Computed values

| Formula | Symmetry | Theory | Result | experiment |
|---|---|---|---|---|
| hcp Tl | - | GGA-PBEsol | elastic tensor component C$_{13}$ 30.09 GPa; elastic tensor component C$_{33}$ 61.92 GPa; elastic tensor component C$_{44}$ 9.73 GPa; VRH Poisson's ratio 0.418; longitudinal acoustic velocity (polycrystalline average) 1.940 km/s; v$_{t}$ (polycrystal) 0.730 km/s | C13 29 GPa (hexagonal, single crystal, 298 K, adiabatic), C33 52.8 GPa (hexagonal, single crystal, 298 K, adiabatic), C44 7.26 GPa (single crystal, 300 K, ultrasonic pulse-echo), Poisson's ratio 0.45 (polycrystal, 295 K), longitudinal speed of sound 1630 m/s (293 K), transverse speed of sound 480 m/s |
| LuCoH$_{6}$ | R-3m | GAM | elastic tensor component C$_{13}$ 32.36 GPa; elastic tensor component C$_{33}$ 120.0 GPa; elastic tensor component C$_{44}$ 27.68 GPa; VRH Poisson's ratio 0.258; longitudinal acoustic velocity (polycrystalline average) 4.372 km/s; v$_{t}$ (polycrystal) 2.498 km/s | - |
| LaRuAs$_{2}$ | R-3m | r2SCAN meta-GGA | elastic tensor component C$_{13}$ 100.3 GPa; elastic tensor component C$_{33}$ 106.3 GPa; elastic tensor component C$_{44}$ 58.52 GPa; Drude plasma energy ħω_p averaged over directions 3.801 eV; unscreened plasma energy in the basal plane 4.034 eV; c-axis Drude plasma frequency 3.287 eV | - |
| LuNaSSe | R-3m | GGA-PBEsol | elastic tensor component C$_{13}$ 36.96 GPa; elastic tensor component C$_{33}$ 66.83 GPa; elastic tensor component C$_{44}$ 29.22 GPa; VRH Poisson's ratio 0.397; longitudinal acoustic velocity (polycrystalline average) 3.438 km/s; v$_{t}$ (polycrystal) 1.419 km/s | - |
| Be2Nb | P6/mmm | HSE06 hybrid DFT | elastic tensor component C$_{13}$ 125.0 GPa; elastic tensor component C$_{33}$ 310.6 GPa; elastic tensor component C$_{44}$ 192.2 GPa; VRH Poisson's ratio 0.166; longitudinal acoustic velocity (polycrystalline average) 8.241 km/s; v$_{t}$ (polycrystal) 5.215 km/s | - |
| ZnSnTeO$_{6}$ | P312 | GGA-PBEsol | elastic tensor component C$_{13}$ 70.22 GPa; elastic tensor component C$_{33}$ 156.0 GPa; elastic tensor component C$_{44}$ 33.33 GPa; VRH Poisson's ratio 0.339; longitudinal acoustic velocity (polycrystalline average) 5.515 km/s; v$_{t}$ (polycrystal) 2.724 km/s | - |
| Ti$_{2}$VRh | P4/mmm | HSE06 hybrid DFT | elastic tensor component C$_{13}$ 122.0 GPa; elastic tensor component C$_{33}$ 287.4 GPa; elastic tensor component C$_{44}$ 93.52 GPa; VRH Poisson's ratio 0.316; longitudinal acoustic velocity (polycrystalline average) 6.431 km/s; v$_{t}$ (polycrystal) 3.333 km/s | - |
| Zr$_{2}$In | I4/mmm | GGA-PBEsol | elastic tensor component C$_{13}$ 79.88 GPa; elastic tensor component C$_{33}$ 144.7 GPa; elastic tensor component C$_{44}$ 51.19 GPa; Drude plasma energy ħω_p averaged over directions 4.794 eV; unscreened plasma energy in the basal plane 4.995 eV; c-axis Drude plasma frequency 4.363 eV | - |
| Li$_{2}$TeF$_{6}$ | P-31m | GGA-PBEsol | elastic tensor component C$_{13}$ 41.94 GPa; elastic tensor component C$_{33}$ 96.32 GPa; elastic tensor component C$_{44}$ 41.90 GPa; VRH Poisson's ratio 0.263; longitudinal acoustic velocity (polycrystalline average) 4.880 km/s; v$_{t}$ (polycrystal) 2.767 km/s | - |
| WMo$_{2}$Cr | P4/mmm | r2SCAN meta-GGA | elastic tensor component C$_{13}$ 177.0 GPa; elastic tensor component C$_{33}$ 500.1 GPa; elastic tensor component C$_{44}$ 101.0 GPa; VRH Poisson's ratio 0.308; longitudinal acoustic velocity (polycrystalline average) 6.096 km/s; v$_{t}$ (polycrystal) 3.213 km/s | - |
| Sc2SbSe | P4/mmm | GGA-PBEsol | elastic tensor component C$_{13}$ 22.01 GPa; elastic tensor component C$_{33}$ 195.0 GPa; elastic tensor component C$_{44}$ 29.95 GPa; VRH Poisson's ratio 0.259; longitudinal acoustic velocity (polycrystalline average) 5.058 km/s; v$_{t}$ (polycrystal) 2.884 km/s | - |
| WRuNi$_{2}$ | I4/mmm | GGA-PBEsol | elastic tensor component C$_{13}$ 218.4 GPa; elastic tensor component C$_{33}$ 397.6 GPa; elastic tensor component C$_{44}$ 172.4 GPa; Drude plasma energy ħω_p averaged over directions 4.184 eV; unscreened plasma energy in the basal plane 4.207 eV; c-axis Drude plasma frequency 4.136 eV | - |
| PbAt$_{2}$ | P6$_{3}$mc | DFT-LDA | elastic tensor component C$_{13}$ 11.61 GPa; elastic tensor component C$_{33}$ 24.71 GPa; elastic tensor component C$_{44}$ 7.67 GPa; VRH Poisson's ratio 0.299 | - |
| Ti$_{3}$Ag$_{4}$ | I4/mmm | GGA-PBEsol | elastic tensor component C$_{13}$ 109.3 GPa; elastic tensor component C$_{33}$ 183.6 GPa; elastic tensor component C$_{44}$ 84.28 GPa; highest spin moment of any atom 0.485 Bohr magnetons; VRH Poisson's ratio 0.328 | - |
| TiNbCN | P4/mmm | GGA-PBEsol | elastic tensor component C$_{13}$ 136.9 GPa; elastic tensor component C$_{33}$ 668.4 GPa; elastic tensor component C$_{44}$ 167.2 GPa; VRH Poisson's ratio 0.233; longitudinal acoustic velocity (polycrystalline average) 9.212 km/s; v$_{t}$ (polycrystal) 5.438 km/s | TiNbCN (alloy, Fm-3m): Poisson's ratio 0.22 (sound velocity) |
| MoNi$_{2}$ | P6/mmm | HSE06 hybrid DFT | elastic tensor component C$_{13}$ 133.6 GPa; elastic tensor component C$_{33}$ 534.3 GPa; elastic tensor component C$_{44}$ 63.75 GPa; VRH Poisson's ratio 0.333; longitudinal acoustic velocity (polycrystalline average) 6.280 km/s; v$_{t}$ (polycrystal) 3.140 km/s | - |